When WCoNi₂ [Pmmm] is calculated with LDA (VWN) (remark: not the ground state), the density of states within about 0.4 eV of the Fermi energy is 1.234 states/eV per atom and the largest single-site spin moment (m_max) is 0.001 μ_B.
When PdAu₂In₃ [R3m] is calculated with PET-OMat-S (machine-learned potential), the lowest optical phonon frequency at Γ (imaginary shown as negative) is 22.83 1/cm.
We ran PBE on RuCoNiAl₆ [P3m1] (on the lattice of RuCoNiSi6) and found that its density of states within about 0.2 eV of the Fermi energy is 0.464 states/eV per atom.
When AlTaO₄ [C2/m] (-1.5% uniaxial strain along [010], other dimensions held) is calculated with PBE (remark: doubtful), the average electron effective mass is 1.30 m₀.
When MgCd₄ZnS₆ [P3m1] (+1.2% biaxial strain in the (10-10) plane) is calculated with GLLB-SC, the calculated minimum direct band gap is 2.621 eV.
We ran vdW-DF-C09 on rutile-type CrO₂ and found that its density of states within about 0.2 eV of the Fermi energy is 0.249 states/eV per atom, its spin polarization ratio near the Fermi energy is 100 % and its largest single-site spin moment (m_max) is 2.006 μ_B.
When EuFe₂Al₁₀ [Cmcm] is calculated with PBE+U, the mean atomic volume is 16 Å3/atom.
We ran r2SCAN on Sc₃Al₂N₅ [C2/m] (+3% biaxial strain in the (100) plane) and found that its average electron effective mass is 0.39 m₀.
When WNbAl₆ [P4/mmm] is calculated with revTPSS, the density of states within about 0.2 eV of the Fermi energy is 0.401 states/eV per atom.
We ran revPBE+D3(BJ)+SOC on Si₂CGe [Pmn2₁] (+0.75% biaxial strain in the (001) plane) and found that its density of states within about 0.2 eV of the Fermi energy is 0.126 states/eV per atom.
When WMo₃S₈ [Pmm2] (-0.75% biaxial strain in the (010) plane) is calculated with r2SCAN+D3(BJ), the distance from W to its farthest first-shell neighbor is 2.398 Å and the out-of-plane strain ε_⊥ for the (010) orientation is 0.280 %.
We ran GW (G₀W₀@LDA) on B3 AlP (on the lattice of GaP) and found that its calculated VBM–CBM gap is 2.4 eV. Experimentally, unstrained AlP (F-43m) has a band gap of 2.5 eV (300 K).
We ran PBEsol on Hf₆NbC₄N₃ [R3m] and found that its mean atomic volume is 12 Å3/atom.
When CdHg4S5 [R3m] is calculated with Stillinger-Weber (force field), the Voigt–Reuss–Hill shear modulus is 27.21 GPa, the VRH Young's modulus is 71.90 GPa, the c11 is 105.5 GPa, the c12 is 49.66 GPa, the c13 is 45.57 GPa and the c33 is 110.8 GPa.
We ran PBEsol on AgInCr4Se8 [F-43m] (-1.5% biaxial strain in the (111) plane) and found that its mean atomic volume is 21 Å3/atom.
When TaReS₃Te [P3m1] is calculated with MACE-MPA-0 (machine-learned potential) (remark: doubtful: it includes the strain energy of another functional's geometry), the ΔH_f is -0.4 eV atom⁻¹.
We ran PBE on GaAl3B2N6 [P3m1] (at 4 GPa) and found that its calculated VBM–CBM gap is 3.7 eV.
We ran PET-OMat-S (machine-learned potential) on L10 NiFe and found that its mean atomic volume is 11 Å3/atom. Experiment gives it a volume of 11.49 Å³/atom (diffraction).
When Fe₃Ga [Pm3̄m] (on the lattice of Fe3Si) is calculated with PBEsol (remark: without LO-TO splitting), the highest phonon wavenumber at q = 0 (without LO–TO splitting) is 341 1/cm.
We ran PBEsol on CoPtNi2Al4 [I4/mmm] (-0.5% biaxial strain in the (001) plane) and found that its density of states within about 0.2 eV of the Fermi energy is 0.527 states/eV per atom, its spin polarization ratio near the Fermi energy is -22.71 % and its largest single-site spin moment (m_max) is 0.734 μ_B.
We ran PBE on Li4CaCdGe2 [R-3m] (+2% biaxial strain in the (0001) plane) and found that its mean atomic volume is 19 Å3/atom.
When CaSnO2S [P4/mmm] is calculated with PBE (remark: doubtful), the density of states within about 0.2 eV of the Fermi energy is 0.057 states/eV per atom.
When Pt₂GeSi [P2₁/m] (+1.5% biaxial strain in the (010) plane) is calculated with MS2, the density of states within about 0.2 eV of the Fermi energy is 0.254 states/eV per atom.
We ran PBEsol on MgCdSSe [Pmm2] and found that its mean atomic volume is 25 Å3/atom.